DFT results

Formula, Symmetry, System, Method, Theoretical band-gap energy [eV], measured
Al3 Cu2, P3̄m1, -1% biaxial strain in the (0001) plane, PBE, 0.00, -
zinc-blende CdTe, F-43m, -1.5% biaxial strain in the (110) plane, HSE06, 1.31, unstrained CdTe (F-43m): band gap 1.44 eV (298 K)
PbFCl-type LaSF, -, -1.5% biaxial strain in the (001) plane, PBE0@PBE, 3.03, unstrained LaSF (P4/nmm): optical gap 2.8 eV (at an unstated temperature)
BaAu2, P6/mmm, -0.5% biaxial strain in the (10-10) plane, LDA, 0.00, -
Al1 Sb1, -, -1.5% uniaxial strain along [001], GW (G₀W₀@PBE), 1.55, unstrained Al1 Sb1 (F-43m): band gap 1.63 eV (300 K)
Hg, P6/mmm, -, PBE, 0.00, "Hg (solid, R-3m): band gap 0 eV (a metal, no gap)"
ordered Sn₀.₅Si₀.₅O₂, I4̄, "-3.6% uniaxial strain along [001], other dimensions held", HSE06@PBE, 5.13, -
O1 Zn1, -, at 5 GPa, HSE06@PBE, 2.66, "O1 Zn1 (P63mc) at ambient pressure: band gap 3.28 eV (powder, 300 K, photoluminescence)"